Calculated properties

Ca3PI3 (I4132) by r²SCAN -> ΔE_f -1.76 eV per atom
Mg2FeO4 (Cmmm) by r2SCAN+U -> mass density 3.92 g/cc, E_hull (compound itself excluded from the hull) 65 meV atom⁻¹
alpha-potassium aluminum hydride by r²SCAN -> ΔE_f -0.27 eV per atom; vs measured: formation enthalpy = -166.6 kJ/mol
CaV3O6 (P21/c) by r2SCAN+U -> V/N 10.8 Å³ per atom
CrB-type vanadium monoboride (130) surface by r²SCAN -> surface energy per unit area 4.06 J/m²
Laves phase Ti2Ni3Si, double counting: fixed, bands: pbesol, kelvin: 600 by PBEsol+DMFT at 600 K with a fixed double counting, paramagnetic -> PM-state E_gap (DMFT) 0.0 eV, DMFT mass enhancement 1.32, linear specific-heat coefficient γ (DMFT, per f.u.) 23.8 mJ/(mol K²), long-time local moment from DMFT 0.31 μ_B, DMFT instantaneous local magnetic moment 1.65 μ_B
Zr4TaAl3 (I4/mcm) by r²SCAN -> shear modulus μ 59 GPa, modulus of elasticity in tension 151 GPa
Mg3Hg (P63/mmc) by r²SCAN -> computed band gap 0.00 eV; vs measured: band gap = 0 eV (hP8 (Na3As), a metal, no gap)
Ni3AlO6 (P-3m1) by r²SCAN -> mass density 5.07 g/cc, atomisation energy per atom 5.04 eV per atom, total density of states (TDOS) at E_F 0.19 per eV per atom
MgV2O5 (Cmcm) by PBEsol+DMFT at 600 K -> magnetic-ion contribution to the states at the poorer edge of that gap 82 %
NaCaIrH6 (F-43m) by HSE -> computed minimum direct band gap 4.84 eV
Li3Al2 (R-3m) by r2SCAN, quasi-harmonic to first order -> mean linear thermal expansion coefficient at 300 K from r2SCAN 25.4 ×10⁻⁶ K⁻¹, Grüneisen γ (300 K, r²SCAN) 1.28, isochoric temperature derivative of pressure at 300 K from r2SCAN 2.81 MPa/K, axial thermal expansivity along a at T = 300 K from r²SCAN 21.5 ×10⁻⁶ K⁻¹, axial thermal expansivity along b at T = 300 K from r²SCAN 21.5 ×10⁻⁶ K⁻¹, thermal expansion coefficient along the c axis at 300 K calculated with r2SCAN 33.2 ×10⁻⁶ K⁻¹